When Cd₄HgS₄Se in R3m, rhombohedral is calculated with HISS+SOC, the calculated smallest valence-to-conduction band gap at the same k-point is 1.628 eV.

When a Tl₂HgBr₄(0 0 1) slab in C2/m, monoclinic (22.2 Å slab) is calculated with r2SCAN, the ionization energy is 6.0 eV.

When a sheet of In2SSeTe in Cm (2 layers) is calculated with rVV10, the average nearest-neighbor distance ⟨dNN⟩ is 2.719 Å, the vertical distance between the top and bottom atoms is 16.37 Å and the average interlayer spacing is 9.715 Å.

When the V_{Pt}⁰ defect (site 3 of 5) in TiPt₁₂In₃ in P4/mmm, tetragonal (calculated in a cell of 32 atoms) is calculated with LDA, the average DOS within approximately ±0.4 eV of the Fermi level is 0.606 states/eV per atom.

When a Ta₅WRu₄(1 1 0) slab in P4/mmm, tetragonal (4.5 Å slab) is calculated with HSE06, the WF is 4.5 eV.

We ran r2SCAN on the Ga_{Mo} defect in powellite (calcium molybdenum oxide) (1 in every 4 substituted) and found that its lattice parameter a is 5.235 Å, its lattice parameter c is 11.46 Å, its average distance from the dopant site to its 4 nearest neighbors is 1.857 Å and its relative variation of the volume per atom is 0.550 %.

When a KCdBiCl₆(112̄0) slab in P312, trigonal (6.9 Å slab) is calculated with PBEsol, the conduction band minimum below the vacuum level is 3.6 eV.

We ran WC on Cs₂O₈IBr in I4̄m2, tetragonal (remark: doubtful: it includes the strain energy of another functional's geometry) and found that its heat of formation is -0.5 eV/atom.

We ran LDA on ditin trisulfide (Sn₂S₃) in R3̄, rhombohedral and found that its heat of formation is -0.5 eV/atom. When Sn2S3 (Pnma) is measured, the formation enthalpy is -254 kJ/mol (at 298 K, by Knudsen effusion).

When the V_{Si}⁰ defect (site 1 of 2) in JBW-type silicon dioxide (calculated in a cell of 36 atoms) is calculated with rSCAN, the total spin magnetic moment of the cell is 4 μB and the highest spin magnetic moment among all atomic sites is 0.808 μB.

When the (001) surface of GaNbO4 in P2/c (12.4 Å film) is calculated with TM, the conduction band minimum below the vacuum level is 4.0 eV.

We ran r2SCAN+rVV10 on the V_{Al}⁰ defect in Zr₃W₃Al₂C₄ in P3̄m1, trigonal (48-atom simulation cell, with respect to the elemental phases) and found that its defect formation energy is 3.0 eV.